gray tin (Sn), -1.5% (001) biaxial strain
functional: PET-OMat-S (machine-learned potential)
remark: without LO-TO splitting
top zone-centre optical mode: 183 cm⁻¹
experiment: Sn (alpha-Sn, diamond structure, Fd-3m): highest zone-centre phonon 197 cm⁻¹ (film, Raman spectroscopy)

HfZrTiN<sub>3</sub> (P3m1)
functional: r²SCAN
formation enthalpy: -1.96 eV atom⁻¹